Simulation summary

Sn₃PbTe₄ (#221) by SCAN (remark: doubtful: the gap is so narrow that the bands may be crossed or inverted) -> computed band-gap energy 0.02 eV
CsPdO₆Cl (#149) by LDA (remark: doubtful: it includes the strain energy of another functional's geometry) -> formation energy from the elements -0.52 eV atom⁻¹
CoPtCuAl₆ (#99) by r²SCAN -> electronic DOS in a window of about ±0.2 eV centered on the Fermi energy 0.458 states/eV per atom
BeCu₂SiTeSe₃ (#6) by PBEsol -> atomic volume 20.9 Å^3/atom
C₆H₁₀Br₂HgN₂S₄ (#2), 1.5 GPa by rVV10 -> electron effective mass m* 1.66 mₑ
Ti₂Co₃Al (#123) by TPSS -> net magnetization 0.35 μB/atom
Ga₇AlSe₅S₃ (#156) by rev-vdW-DF2 -> atomic volume 23.8 Å^3/atom
cubic pyrochlore Ca₂Ta₂O₇, +0.8% [111] uniaxial strain by HSE06 -> atomic volume 13.0 Å^3/atom [measured: unstrained Ca2Ta2O7 (Fd-3m): volume 12.67 Å³/atom (diffraction)]
In₆MoO₁₂ (#148) by B1WC -> computed minimum direct band gap 3.642 eV
Na2PdNiO4 (P2/m), spins parallel by LDA -> net magnetization 0.23 μB/atom
WC-type RuB, 6 GPa by PBEsol -> atomic volume 9.7 Å^3/atom
Mg₂LaTaO₆ (#148), +2% [112̄0] uniaxial strain by PBEsol -> electron effective mass m* 0.94 mₑ
Na₂SeO₄ (#63), -0.75% [010] uniaxial strain by PBEsol -> electron effective mass m* 0.55 mₑ
CsGaCdCl6 (P312) by MACE-MPA-0 (machine-learned potential) -> elastic modulus C44 5.07 GPa, ν_VRH 0.314, polycrystalline longitudinal sound velocity 2.836 km s⁻¹, shear sound speed (polycrystalline) 1.477 km s⁻¹, elastic Debye temperature θ_D 152.1 K
BaMn₂As₂ (#139) by PBEsol -> unit-cell parameter a 4.009 Å, c lattice constant 13.02 Å, density ρ 6.299 g/cc, average nearest-neighbor distance 2.636 Å [measured: a = 4.169, c = 13.473 Å (tetragonal ThCr2Si2-type, single crystal, 293 K, single-crystal x-ray diffraction)]
In₂Se₃S₂ (#8) by PET-OMAD-S (machine-learned potential) -> arithmetic mean of the Voigt and Reuss shear moduli 20.66 GPa, isotropic Young's modulus in the Voigt–Reuss–Hill (VRH) scheme 48.90 GPa, ν_VRH 0.183, polycrystalline longitudinal sound velocity 3.261 km s⁻¹, shear sound speed (polycrystalline) 2.031 km s⁻¹, elastic Debye temperature θ_D 227.5 K
NiAg3Al3 (R3m) by r²SCAN -> electronic DOS in a window of about ±0.2 eV centered on the Fermi energy 0.343 states/eV per atom
AsSe (P21/c), at 4 GPa by HSE06+D3(BJ) -> computed band-gap energy 1.24 eV [measured: AsSe (amorphous) at ambient pressure: optical gap 1.55 eV (298 K, photon energy where absorption coefficient is about 8 cm-1, optical transmission)]
PbTiGeO₅ (#15), 4 GPa by PBEsol -> computed minimum direct band gap 1.766 eV
DyOF (#166) by PBEsol -> net magnetization 1.67 μB/atom
HfSn4Se7Te3 (P3m1) by LDA (remark: doubtful: it includes the strain energy of another functional's geometry) -> formation energy from the elements -0.42 eV atom⁻¹
NaNCO (#160), biaxially strained by +1.2% in the (0001) plane by TASK -> electron effective mass m* 0.66 mₑ
BaCaHgP₂ (#1), ordered, space group P1, 64% unlike pairs by r²SCAN -> m_h* (harmonic average over directions) 0.329 mₑ, E − E(Cmc21 ordering) 73.78 meV atom⁻¹
LiGa₂PSe₂ (#119) by PBEsol -> shear sound speed (polycrystalline) 2.331 km s⁻¹, elastic Debye temperature θ_D 277.1 K